| formula | space group | method | remark | net spin moment [Bohr magnetons per atom] | experimental value |
|---|---|---|---|---|---|
| CuBe2GaTe4 | I-42m | HSE06 | - | 0.00 | - |
| Fe2Ni3 | C2/m | r²SCAN | - | 1.59 | Fe0.4Ni0.6 (alloy, Fm-3m): saturation moment per atom 1.5 μB (magnetisation) |
| Nb5Sb4 | I4/m | PBEsol | - | 0.00 | - |
| cubic KClO4 | F-43m | r²SCAN | - | 0.00 | - |
| Sc5Zn2Sb | Cmcm | r²SCAN | the magnetic order is undecided | 0.19 | - |
| BiSb2S3 | P-3m1 | rev-vdW-DF2 | - | 0.00 | - |
| Cu2BeGeSe4 | I-42m | r²SCAN | - | 0.00 | - |
| Sr6Nb7O21 | R-3 | r²SCAN | - | 0.00 | - |
| Ba3Lu4O9 | R3 | HSE06 | - | 0.00 | - |
| HfTe3 | P2_1/m | r2SCAN+D4 | - | 0.00 | - |
| Ba8HgN4 | R-3m | r2SCAN+rVV10 | the magnetic order is undecided | 0.00 | - |
| CaPbF6 | Fm-3m | r²SCAN | - | 0.00 | - |
| MgCoF6 | R-3 | HSE06 | - | 0.00 | - |
| Cu2HgSiTe4 | I-42m | HSE06+D3 | - | 0.00 | - |
| La8PdAu4 | R-3m | PBEsol | - | 0.00 | - |
| KBaLaWO6 | F-43m | HSE06 | - | 0.00 | - |